Calculated properties

Compound  Symmetry  System  Theory  Remark  Result  lab value
Ca2CdSb2  Pnma, No. 62  -  r2SCAN  -  volume 30 Å3/atom  volume = 29.25 Å³/atom (120 K, diffraction)
YCu3P2  C2/m  -  PBEsol  -  calculated band gap 0.0 eV  -
Mo4Cr3  I4/mmm  (100) surface, 7.5 Å film  r2SCAN+rVV10  -  density of electronic states g(E) within roughly 0.2 eV on either side of the Fermi level 0.952 states/eV per atom  -
B2MoTaW2  Cmmm, No. 65  -  HSE06  doubtful: it includes the strain energy of another functional's geometry  ΔE_mix vs. P4/mbm TaWB and P4/mbm MoWB -10.90 meV atom⁻¹  -
ordered Hf1.5Zr1.5NbN4  C2/m, No. 12  neutral Nb vacancy (V_Nb), 48-atom simulation cell  HSE06  -  density of electronic states g(E) within roughly 0.4 eV on either side of the Fermi level 0.225 states/eV per atom  -
Ge2RhRuSr2  P-4m2, No. 115  neutral Ru vacancy (V_Ru), 24-atom cell, chemical potentials of the pure elements  r2SCAN+D3(BJ)-ATM  -  defect formation energy 1.2 eV  -
ordered FeIrMnAl0.75Ga0.25  P-43m, No. 215  -  MACE-MPA-0 (machine-learned potential)  -  volume 13 Å3/atom  -
CCo4Fe2Ge2  I4/mmm, No. 139  -  PET-OMat-S (machine-learned potential)  -  lowest zone-center optical phonon frequency (negative if imaginary) 71.01 cm-1  -
AlNNiO (101) surface  P4/nmm, No. 129  6.3 Å thick layer  HSE06  doubtful  conduction band minimum below the vacuum level 3.8 eV  -
GeSi9C2  Pmm2  Pb substituting for Si (site 2 of 9), 1 in 36  TASK  -  density of electronic states g(E) within roughly 0.4 eV on either side of the Fermi level 0.035 states/eV per atom  -
AuIr2Te4  Fd-3m, No. 227  Br dopant on a Te site (Br_Te), substituted fraction x = 1/32  HSE06  -  density of electronic states g(E) within roughly 0.4 eV on either side of the Fermi level 0.297 states/eV per atom  -
AuHfN (10-11) surface  R-3m, No. 166  12.1 Å thick layer  HSE06  doubtful: the cells may differ in a second way, such as a distortion that only some of them made, so their differences needn't come from the stated change  calculated band gap 0.6 eV  -
CuGe4La2Ni  C2, No. 5  -  PBEsol  -  density of electronic states g(E) within roughly 0.4 eV on either side of the Fermi level 0.356 states/eV per atom  -
InLaZn2  -  thin (001)-oriented layer, thickness ≈ 8 Å, indices referred to the ordered cell  LDA  -  density of electronic states g(E) within roughly 0.2 eV on either side of the Fermi level 0.687 states/eV per atom  -
Bi3La  -  thin (100)-oriented layer, ~9 Å thick ({110} of the parent tetragonal lattice)  PBEsol  -  density of electronic states g(E) within roughly 0.2 eV on either side of the Fermi level 0.666 states/eV per atom  -
Fe2PdPt (110) surface  P4/mmm, No. 123  5.7 Å thick layer  HISS  doubtful: the run may have ended in a false, metastable or unconverged electronic or spin state  net magnetization 1.9 μ_B/atom  -
Cr2HgSe4  I41/amd, No. 141  Ag dopant on a Hg site (Ag_Hg), substituted fraction x = 1/4  PBEsol  -  density of electronic states g(E) within roughly 0.4 eV on either side of the Fermi level 0.273 states/eV per atom; spin polarisation of the electronic states near the Fermi level 72.45 %; net magnetic moment of the simulation cell (spin only) 23.03 Bohr magnetons; largest atomic spin magnetic moment 2.880 Bohr magnetons  -
C8MoSi7  P3m1, No. 156  -  AM05  -  density of electronic states g(E) within roughly 0.4 eV on either side of the Fermi level 0.121 states/eV per atom  -
Ba2MgSn6 (10-10) surface  P-3m1, No. 164  18.0 Å thick layer  r2SCAN  -  average nearest-neighbor distance ⟨dNN⟩ 3.121 Å; slab thickness d between the centres of the outermost atoms 16.31 Å; closest atom–atom distance 2.904 Å  -
ordered In0.2Ga0.8As0.2Sb0.8  R3m, No. 160  neutral As on the Sb site (As_Sb) (site 4 of 4), 30-atom simulation cell  r2SCAN  -  mean outward relaxation of the nearest neighbours around the defect -0.135 Å; largest displacement magnitude among host-lattice atoms 0.158 Å  -
tetragonal Cr2NiO4  -  Pt dopant on a Ni site (Pt_Ni), substituted fraction x = 1/4  r2SCAN  -  density of electronic states g(E) within roughly 0.4 eV on either side of the Fermi level 0.235 states/eV per atom; spin polarisation of the electronic states near the Fermi level -24.94 %; net magnetic moment of the simulation cell (spin only) 27.65 Bohr magnetons; largest atomic spin magnetic moment 2.566 Bohr magnetons  -
trigonal silver fulminate (AgCNO)  R-3, No. 148  Sb dopant on a C site (Sb_C), substituted fraction x = 1/6  r2SCAN  -  net magnetic moment of the simulation cell (spin only) 1 Bohr magnetons; largest atomic spin magnetic moment 0.323 Bohr magnetons  -
NbTe2  -  In dopant on a Nb site (In_Nb) in a sheet, substituted fraction x = 1/12  HSE06  -  electron work function 5.3 eV  -
Cu4La3O4S2SbSe2  I4mm, No. 107  -  HSE06  -  ΔE_mix vs. P4mm Cu2Sb2O2SSe and P4mm Cu2La2O2SSe -29.16 meV atom⁻¹  -